crystal	space group	system	method	result	experiment
ScN	Fm-3m	on the lattice of InN	rev-vdW-DF2	compression modulus 107 GPa	ScN (Fm-3m): bulk modulus 221 GPa (powder, synchrotron XRD in a diamond anvil cell to 53.9 GPa)
gamma-copper(I) chloride	-	+1.5% biaxial strain parallel to (110), zero out-of-plane strain	PBE	average nearest-neighbor distance 2.370 Å; minimum first-shell distance around Cu 2.370 Å; maximum distance from Cu to its first-shell neighbors 2.376 Å	-
AuSn<sub>3</sub>	Pm-3m	-	PBE	calculated E<sub>g</sub> 0.0 eV	-
Th<sub>2</sub>N<sub>2</sub>Te	I4/mmm	-	PBEsol	m<sub>h</sub>* (harmonic average over directions) 0.336 m_0	-